Al2TaN3 (space group P3m1) by DFT (r2SCAN) -> net spin moment 0.00 Bohr magnetons per atom
Ge6W8Mo3As6Te5Se2S15 (space group P3) by r²SCAN+rVV10 -> formation energy -0.54 eV per atom
cinnabar-type mercuric selenide by DFT (r2SCAN) -> shear elastic modulus 11 GPa, E 26 GPa; vs experimental value: HgSe (F-43m): shear modulus 14.8 GPa (isotropic average of measured elastic constants)
Hf2RhIrBi2 (space group P-4m2) by r²SCAN+rVV10 -> net spin moment 0.00 Bohr magnetons per atom
cubic perovskite potassium magnesium hydride by r²SCAN+rVV10 -> shear elastic modulus 36 GPa, E 82 GPa
CrRhF6 (space group R32) by r²SCAN+U -> calculated density 4.80 g/cm³, energy relative to competing phases 9 meV per atom
B4CN2 (space group Imma) by isotropic Eliashberg theory in PBEsol -> isotropic Eliashberg Tc 0.0 K
Cs2KCuSiTe4 (space group P212121) by DFT (r2SCAN) -> net spin moment 0.00 Bohr magnetons per atom
BiIrTe6 (space group R-3) by DFT (r2SCAN) -> bulk modulus B0 31 GPa
NaLi2Ga9Sn3P12 (space group P3m1), temperature: 300 by Boltzmann equation in r²SCAN+rVV10 -> mean κ_lat at T = 300 K obtained by solving the phonon Boltzmann equation with r2SCAN force constants 11.08 W/m·K, r2SCAN+vdW average phonon linewidth-to-frequency ratio at 300 K 1.3 %, Wigner coherence term as a fraction of the total lattice thermal conductivity at 300 K (r2SCAN, Boltzmann transport) 1.50 %
AuVO3 (space group Imma), carriers: holes by HSE06 with spin-orbit coupling where it matters, at 300 K -> hole density-of-states effective mass (HSE06) 2.09 m0
Sc3S4 (space group Cmmm), spin-orbit: if heavy by DFT (r2SCAN) -> electrical resistivity of a square nanowire 8 nm wide at 300 K (r2SCAN, with any SOC correction) 45.0 uOhm cm
ZnSb2 (space group P41212), temperature: 300 by derived from AMSET without the carriers' screening of phonons (r²SCAN's bands fitted to HSE06's, with spin-orbit coupling), and from the phonons' Boltzmann equation (r²SCAN) -> figure of merit zT at 600 K and optimal hole doping, with κl scaled from its 300 K value 0.39
Gd7Mo7O30 (space group R-3) by r²SCAN+U (remark: the magnetic order is undecided) -> maximum on-site magnetic moment 6.92 μ_B, volume magnetization μ0M 0.99 T, ferromagnetic stabilization energy relative to the lowest competing magnetic order -5 meV per magnetic atom
V3PN (space group Cmcm) by DFT (PBEsol) -> calculated density 6.09 g/cm³, energy relative to competing phases 3 meV per atom, density of states at the Fermi energy 0.74 per eV per atom
half-Heusler HfPtGe by DFT (r2SCAN) -> shear elastic modulus 68 GPa, E 179 GPa
MgCr2O4 (space group Cmcm) by r²SCAN+U -> shear elastic modulus 105 GPa, E 268 GPa
L12 TiNi3 (space group Pm-3m) by DFT (r2SCAN) -> calculated density 8.16 g/cm³, energy relative to competing phases 17 meV per atom, atomisation energy per atom 5.11 eV per atom, density of states at the Fermi energy 0.18 per eV per atom
CdAl2SiP4 (space group I-42m), temperature: 300 by DFT (r2SCAN) -> κL along the highest-κ direction at 300 K (r2SCAN, BTE) 23.11 W/m·K, average LTC at 300 K excluding isotope scattering, from r2SCAN Boltzmann transport calculations 23.10 W/m·K, r2SCAN BTE 4ph share of heat-carrying phonon scattering at T = 300 K 7.5 %, cutoff MFP giving half of the total lattice thermal conductivity at 300 K by the BTE with the r2SCAN meta-GGA 375.1 nm, κL along a at 300 K (BTE, r2SCAN) 23.11 W/m·K, lattice thermal conductivity along the b axis at 300 K (BTE, r2SCAN) 23.11 W/m·K
NiCuAl3 (space group Cmcm) by DFT (r2SCAN) -> formation energy -0.43 eV per atom
Li3Mg2ZnAs3 (space group Imm2) by DFT (r2SCAN) -> net spin moment 0.00 Bohr magnetons per atom
ordered Hf0.5Zr0.5Os (space group P4/mmm) by the bands' velocities (r²SCAN, with PBEsol's spin-orbit correction) -> Drude plasma frequency from r2SCAN, SOC-corrected where applicable 3.92 eV
Ta3W2Al (space group P4/mmm), spin-orbit: if heavy by Ziman's formula (on r²SCAN's electron-phonon coupling, with PBEsol's spin-orbit correction) -> temperature coefficient of the phonon-limited resistivity at 300 K (r2SCAN, with any spin-orbit correction) 0.362 % per K
NiSi3P4 (space group I-42m) by DFT (r2SCAN) -> κL along the highest-κ direction at 300 K (r2SCAN, BTE) 48.62 W/m·K
RhSn (space group P6/mmm), (20-21) surface plane by DFT (r2SCAN) -> WF 4.61 eV
Ag3Au2Sb (space group P-62m) by r²SCAN+rVV10 -> net spin moment 0.00 Bohr magnetons per atom
Sc2MoO6 (space group P2/c) by r²SCAN+U -> bulk modulus B0 184 GPa
NaAl(CN2)2 (space group Pnnm), (011) surface plane by DFT (r2SCAN) -> surface formation energy 0.31 J m⁻²
HgZn10Tl (space group I41/amd) by DFT (PBEsol) -> formation energy 0.03 eV per atom
cadmium silicon arsenide (space group P-4m2) by r²SCAN+rVV10 -> net spin moment 0.00 Bohr magnetons per atom
TaFe2Ru9Ga2Al4 (space group P-1) by DFT (r2SCAN) -> bulk modulus B0 232 GPa
defect chalcopyrite cadmium gallium telluride (space group I-4) by r²SCAN+rVV10 -> κL along a at 300 K (BTE, r2SCAN) 3.32 W/m·K, lattice thermal conductivity along the b axis at 300 K (BTE, r2SCAN) 3.32 W/m·K, lattice thermal conductivity along the c axis at 300 K (BTE, r2SCAN) 3.84 W/m·K, cutoff MFP giving half of the total lattice thermal conductivity at 300 K by the BTE with the r2SCAN meta-GGA 76.8 nm, average LTC at 300 K excluding isotope scattering, from r2SCAN Boltzmann transport calculations 3.55 W/m·K, r2SCAN BTE 4ph share of heat-carrying phonon scattering at T = 300 K 10.0 %